Calculated properties

zinc-blende CdTe [F$\bar{4}$3m, cubic] / HSE06 hybrid DFT / calculated band gap 1.5 eV [experimental value: band gap = 1.45 eV (298 K)]
FeCo$_3$PtNi$_3$ [Pmm2, orthorhombic], uniaxially strained by -2.4% along [010] / DFT (PBEsol) / calculated band gap 0.0 eV
Pb$_2$Si$_2$CGe$_3$ [Pm, monoclinic], at the lattice parameters of Sn$_2$Si$_2$CGe$_3$ / r2SCAN meta-GGA / calculated band gap 0.0 eV
YScTa2O8 [P2] / AM05 / calculated band gap 4.1 eV
ordered AgGa$_{0.5}$Al$_{0.5}$O$_2$ [P$\bar{6}$m2, hexagonal] / DFT (PBE) / calculated band gap 0.9 eV
PbIrPAs [P3m1], +2% biaxial strain in the (0001) plane / r2SCAN meta-GGA / calculated band gap 0.0 eV
ordered InBr$_{0.5}$I$_{0.5}$ [Cm, monoclinic], biaxially strained by +2% in the (001) plane, cell otherwise fixed / HSE06@PBE / calculated band gap 1.1 eV
SrCd$_2$Ge$_2$ [I4/mmm, tetragonal] / optB88-vdW / calculated band gap 0.0 eV
YSc$_5$N$_6$ [P$\bar{3}$m1, trigonal], biaxially strained by +2.4% in the (0001) plane, cell otherwise fixed / DFT (PBEsol) / calculated band gap 0.0 eV
YLuSi$_2$O$_7$ [C2/m, monoclinic] / HSE06 hybrid DFT / calculated band gap 6.6 eV
GaAlO$_3$ [R3m, rhombohedral], biaxially strained by -2% in the (0001) plane / PBE+D4 / calculated band gap 2.8 eV [experimental value: GaAlO3 (alloy, R-3c): band gap = 6.45 eV (film, XPS energy-loss onset)]
δ-WN [P-6m2] / WC+SOC / calculated band gap 0.0 eV
PbCdSSe [R3m, rhombohedral], biaxially strained by +3% in the (0001) plane, cell otherwise fixed / vdW-DF-C09 / calculated band gap 0.9 eV
cubic BaZrO3 [Pm-3m], at 8 GPa, started as R3m / HSE06@PBE / calculated band gap 5.1 eV [experimental value: BaZrO3 (perovskite, Pm-3m) at ambient pressure: band gap = 5.0 eV (powder, optical spectroscopy)]
zinc-blende GaN [F$\bar{4}$3m, cubic], biaxially strained by +2.4% in the (001) plane, cell otherwise fixed / HSE06@PBE / calculated band gap 2.6 eV [experimental value: unstrained GaN (zincblende, F-43m): band gap = 3.3 eV (0 K)]
KN$_3$ [P4/mmm, tetragonal] / HSE06@PBE / calculated band gap 4.8 eV
CdIn$_4$As$_4$S [R3m, rhombohedral] / DFT (PBEsol) / calculated band gap 0.0 eV
hexagonal Li3P [P63/mmc], +3% biaxial strain in the (0001) plane, other dimensions held / DFT (PBEsol) / calculated band gap 0.8 eV
scheelite-type NaO$_4$I [I4$_1$/a, tetragonal], biaxially strained by +3% in the (001) plane / GW (G0W0@PBE) / calculated band gap 4.4 eV
VZn2Ge [P4/mmm], on the lattice of HfZn2Ge / DFT (PBE) / calculated band gap 0.0 eV
Hf2TiS6 [C2/m] / WC / calculated band gap 0.3 eV
CdI$_2$, freestanding sheet / HSEsol / calculated band gap 3.4 eV
TaReMoP$_3$ [Amm2, orthorhombic] / r2SCAN meta-GGA / calculated band gap 0.0 eV
ordered K$_{0.5}$Na$_{0.5}$CrSe$_2$ [C2/m, monoclinic], nonmagnetic calculation / SCAN / calculated band gap 0.0 eV